## LaBiO2Te (space group Cmcm)
r2SCAN+rVV10 results
heat of formation: -2.18 eV atom⁻¹

## CdZn5Se3S3 (space group Pmm2), carriers: holes
HSE06 with spin-orbit coupling where it matters, averaged at 300 K results
average hole effective mass (HSE06): 0.56 m_0

## Pa3AgO2N4 (space group R-3m)
r2SCAN results
volume: 14.9 A^3/atom

## V2ZnK2O7(1 3 0) surface (space group C2/c)
r2SCAN+U results
surface energy γ: 0.38 J/m²

## YMoN2 (space group Pnma)
r2SCAN results
magnetic moment: 0.00 μB/atom

## tin monosulfide (SnS) (space group C2)
r2SCAN+rVV10 results
volume: 24.9 A^3/atom
measured: SnS (Pnma): volume 24.54 Å³/atom (diffraction)

## Nb5Sc4C4N5 (space group P-3m1), spin-orbit: if heavy
linear response in r2SCAN results
λ_ep (r2SCAN, with any SOC correction): 0.98

## ScAlTeO6 (space group P312)
r2SCAN results
magnetic moment: 0.00 μB/atom